DFT results

[r2SCAN0] Cs2MgSn3Se8 in P2_12_12_1: atomic volume = 35.0 A^3/atom [experiment: volume = 33.29 Å³/atom (293 K, diffraction)]
[DFT (PBEsol)] NiPS3 in C2/m: atomic volume = 18.1 A^3/atom
[DFT (LDA)] vysotskite (PdS) in P42/m: atomic volume = 16.5 A^3/atom [experiment: volume = 17.07 Å³/atom (diffraction)]
[DFT (PBEsol)] L12 LuPt3: atomic volume = 16.3 A^3/atom [experiment: volume = 16.33 Å³/atom (diffraction)]
[rev-vdW-DF2] RbAg2SbS4 in P3_221: atomic volume = 26.6 A^3/atom [experiment: volume = 26.49 Å³/atom (diffraction)]
[revPBE+D3] cotunnite-type CaH2 in Pnma: atomic volume = 11.2 A^3/atom [experiment: volume = 12.25 Å³/atom (150 K, diffraction)]
[MS2] orthorhombic YF3 in Pnma: atomic volume = 12.0 A^3/atom [experiment: volume = 11.96 Å³/atom (diffraction)]
[MS2] W5B21 in P6_3/m: atomic volume = 8.4 A^3/atom
[r2SCAN+D4] ZnSeO3 in Pbca: atomic volume = 13.2 A^3/atom [experiment: volume = 13.40 Å³/atom (diffraction)]
[RPBE] monazite-type SmPO4: atomic volume = 12.7 A^3/atom [experiment: volume = 11.85 Å³/atom (diffraction)]
[HSE06+D3] FeB-type MnB in Pnma: atomic volume = 8.9 A^3/atom [experiment: volume = 8.58 Å³/atom (diffraction)]
[revPBE+D3] vacancy-ordered double perovskite Cs2SnBr6 in Fm-3m: atomic volume = 36.8 A^3/atom
[MACE-MPA-0 (a learned potential that was trained on PBE), at its own relaxed structure and not DFT's] D023 ZrAl3 in I4/mmm: atomic volume = 17.2 A^3/atom [experiment: volume = 17.34 Å³/atom (diffraction)]
[BLYP] ferroelectric LiNbO3 in R3c: atomic volume = 11.2 A^3/atom [experiment: volume = 10.62 Å³/atom (293 K, diffraction)]
[PBE+D3] rhodochrosite (MnCO3) (remark: D3 may have made this false): atomic volume = 10.2 A^3/atom [experiment: volume = 10.29 Å³/atom (295 K, diffraction)]
[DFT (PBE)] Y3Ga5O12 in Ia-3d: atomic volume = 12.0 A^3/atom [experiment: volume = 11.55 Å³/atom (diffraction)]
[MS2] Cs2AgF4 in Cmce: atomic volume = 21.5 A^3/atom [experiment: Cs2AgF4 (I4/mmm): volume = 21.27 Å³/atom (diffraction)]
[r2SCANh] α-Pt2Si: atomic volume = 15.3 A^3/atom [experiment: volume = 15.49 Å³/atom (diffraction)]
[DFT (LDA)] A15 Nb3Au: atomic volume = 17.0 A^3/atom [experiment: volume = 17.66 Å³/atom (diffraction)]
[r2SCAN+D4] half-Heusler LiCdP in F-43m: atomic volume = 18.6 A^3/atom
[optB86b-vdW] Tl3AsSe3 in R3m: atomic volume = 29.0 A^3/atom [experiment: volume = 28.50 Å³/atom (diffraction)]
[revPBE+D3] Ag2PdO2 in Immm: atomic volume = 13.5 A^3/atom [experiment: volume = 13.56 Å³/atom (diffraction)]
[DFT (r2SCAN)] CaSiN2 in Pbca: atomic volume = 12.1 A^3/atom [experiment: volume = 12.11 Å³/atom (150 K, diffraction)]
[BLYP] CaZn2P2 in P-3m1: atomic volume = 20.4 A^3/atom [experiment: volume = 19.31 Å³/atom (diffraction)]
[rev-vdW-DF2] B2 TmZn: atomic volume = 21.2 A^3/atom [experiment: volume = 21.70 Å³/atom (diffraction)]
[r2SCAN0] Pd2ZrGa in Fm-3m: atomic volume = 16.3 A^3/atom
[revPBE+D3] sphene (CaTiSiO5) in C2/c: atomic volume = 11.5 A^3/atom [experiment: volume = 11.43 Å³/atom (diffraction)]
[HSEsol] β-K3AlF6 in I4/m: atomic volume = 14.9 A^3/atom
[AM05] CaFeSi2O6 in C2/c: atomic volume = 11.1 A^3/atom [experiment: volume = 11.27 Å³/atom (297 K, diffraction)]
[r2SCAN+rVV10] K4Si23 in Pm-3n: atomic volume = 20.1 A^3/atom [experiment: volume = 20.24 Å³/atom (diffraction)]
[DFT (PBEsol)] tetragonal Mn2Sb in P4/nmm: atomic volume = 15.4 A^3/atom [experiment: volume = 18.17 Å³/atom (diffraction)]
[DFT (PBEsol)] LiSrBO3 in P2_1/c: atomic volume = 11.6 A^3/atom [experiment: volume = 11.64 Å³/atom (diffraction)]